Computed values

At the r2SCAN meta-GGA level, rock-salt ScN in Fm-3m (+0.5% biaxial strain in the (001) plane) (remark: without LO-TO splitting) shows an ω_max(Γ) of 316 cm-1. Measurements on ScN (Fm-3m) find a highest zone-centre phonon of 340.7 cm⁻¹ (film, spectroscopic ellipsometry).
At the PBEsol+D3(BJ) level, AlAu3O6 in C2/m (+1% uniaxial strain along [010]) shows a computed VBM–CBM gap of 0.57 eV.
According to PBEsol+DMFT, TiCrAl6 in P4/mmm, No. 123 has a largest persistent d-electron local moment in the paramagnet of 1.613 μB, a maximum instantaneous local moment of a d shell of 2.460 μB and a m*/m_band of 3.566.
At the r2SCAN meta-GGA level, LiAg2BiCl6 in R3, No. 146 (remark: doubtful) shows a reciprocal of the direction-averaged inverse hole effective mass of 2.392 m_e.
According to HSE06 hybrid DFT, CuCd2ScTe4 in I-42m (on the lattice of CuCd2GaTe4) has a computed lowest direct band-gap energy E_dir of 2.380 eV, a Hill shear modulus of 10.79 GPa, an aggregate Young's modulus Y (VRH) of 30.31 GPa, an elastic constant C11 of 62.80 GPa, an elastic constant C12 of 49.62 GPa and an elastic constant C13 of 47.95 GPa.
According to DFT-LDA, a 2D sheet of SnSiS2Se2 has a valence band maximum below the vacuum level of 6.10 eV.
According to MACE-MPA-0 (machine-learned potential), WPd8 in I4/mmm, No. 139 has a min. optical phonon freq. at Γ (imag. as negative) of 83.18 cm-1.
At the r2SCAN meta-GGA level, chalcopyrite AGS in I-42d, No. 122 shows a computed lowest direct band-gap energy E_dir of 1.541 eV. When AgGaS2 (I-42d) is measured, the band gap is 2.75 eV (chalcopyrite).